DFT results

Crystal; Space group; Case; Functional; Remark; Result; experimental value
Sr2Bi2O5; Pnma; -; GGA-PBEsol; -; "lattice constant a 14.269 Å; lattice constant b 6.148 Å"; a = 14.307 Å (powder XRD, on the paper's own axes)
kesterite-type copper zinc germanium selenide; -; -; vdW-DF2; -; volume 25 Å³ per atom; Cu2ZnGeSe4 (I-42m): volume = 21.73 Å³/atom (diffraction)
thallium selenoiodide; P4/mnc, No. 128; on the r2SCAN+rVV10 structure; G₀W₀@PBE; -; calculated band gap 2.3 eV; optical gap = 1.86 eV (at an unstated temperature)
cesium thiocyanate; Pnma, No. 62; -; HSEsol; -; volume 26 Å³ per atom; volume = 26.31 Å³/atom (diffraction)
Cu3BiS3; P212121, No. 19; -; revTPSS; "it relaxed far from the starting structure; without LO-TO splitting"; highest zone-center phonon 353 cm⁻¹; Cu3BiS3 (P212121): highest zone-centre phonon = 331 cm⁻¹ (film, Raman)
C54 titanium disilicide; Fddd, No. 70; -; revTPSS; -; "elastic constant C33 438 GPa; elastic constant C44 73.6 GPa; elastic constant C66 128 GPa"; -
Sc2Co; I4/mcm; -; revPBE+D3; -; formation energy -0.3 eV per atom; formation enthalpy = -80.09 kJ/mol (powder, direct synthesis calorimetry)
hexagonal LaBr3; P63/m; -; r²SCAN; -; volume 32 Å³ per atom; volume = 30.98 Å³/atom (diffraction)
Pd2EuSi2; I4/mmm, No. 139; -; r2SCAN0; -; spin moment of Eu 6.93 μB; -
Ba3InS4Cl; I4/mcm; -; SCAN; -; volume 28 Å³ per atom; volume = 27.93 Å³/atom (296 K, diffraction)
lutetium nickel borocarbide; I4/mmm, No. 139; -; RPBE; -; formation energy -0.5 eV per atom; -
Be2C; Fm-3m; -; GGA-PBE; -; "isotropic shear modulus 230 GPa; isotropic Young's modulus 501 GPa; isotropic Poisson's ratio 0.0870; elastic constant C11 572 GPa; elastic constant C12 17.1 GPa; elastic constant C13 17.1 GPa"; Young's modulus = 340 GPa (ceramic, sintered), Poisson's ratio = 0.1
alpha-cadmium arsenide; I41/acd, No. 142; -; r2SCAN+D4; -; volume 26 Å³ per atom; volume = 25.36 Å³/atom (100 K, diffraction)
LiGaO2; Pna21; -; B3LYP; -; "elastic constant C33 165 GPa; elastic constant C44 54.6 GPa; elastic constant C66 56.9 GPa"; -
C15 ScIr2; Fd-3m; -; r2SCANh; -; lattice constant a 7.342 Å; a = 7.348 Å (C15)
rock-salt scandium nitride; -; -; revTPSS; -; lattice constant a 4.500 Å; a = 4.505 Å (NaCl type)